GGA-PBE gives cesium hexafluorosilicate (Fm-3m) (at a pressure of 5 GPa) a volume per atom of 17.4 Å³/atom.
GFN1-xTB (tight binding) gives hexagonal diamond Si (P63/mmc) a volume per atom of 22.0 Å³/atom. Measurements on Si (Fd-3m) find a volume of 20.02 Å³/atom (298 K, diffraction).
MACE-MPA-0 (machine-learned potential) predicts that HfZrO4 (Pc) (-1% uniaxial strain along [010]) has a volume per atom of 11.5 Å³/atom.
AM05 predicts that InPbTe2 (P4/mmm) has a volume per atom of 31.9 Å³/atom.
SevenNet-0+D3(BJ) (machine-learned potential) gives ordered ScIn0.5Ga0.5O3 (Cm) (-1.2% isotropic strain within the (001) plane) a volume per atom of 11.8 Å³/atom.
PET-OMAD-S (machine-learned potential) predicts that LiZnB2 (P-6m2) (at a pressure of 6 GPa) has a volume per atom of 9.5 Å³/atom.
GGA-PBE predicts that CuAu-ordered GaAlN2 (P-4m2) has a volume per atom of 11.2 Å³/atom.
LAK gives θ-tantalum nitride (P-6m2) a volume per atom of 11.1 Å³/atom. Measurements on it find a volume of 10.78 Å³/atom (diffraction).
MACE-MPA-0 (machine-learned potential) predicts that ordered In0.875Ga0.125As (Pm) (-0.75% isotropic strain within the (001) plane) has a volume per atom of 28.7 Å³/atom.
PBE+D3 predicts that lanthanum arsenide (P63/mmc) (NiAs-type starting geometry) has a volume per atom of 30.0 Å³/atom. Experimentally, LaAs (Fm-3m) has a volume of 28.72 Å³/atom (diffraction).
PET-OMAD-S (machine-learned potential) predicts that germanium dioxide (R32) has a volume per atom of 18.8 Å³/atom. In experiments on GeO2 (P42/mnm), the volume is 9.22 Å³/atom (diffraction).
MACE-MPA-0 (machine-learned potential) gives GeSi3C3Sn (P3m1) (-1% [1-100] uniaxial strain) (remark: doubtful: it relaxed to a cell whose proportions differ from the given one's by over 8%) a volume per atom of 14.2 Å³/atom.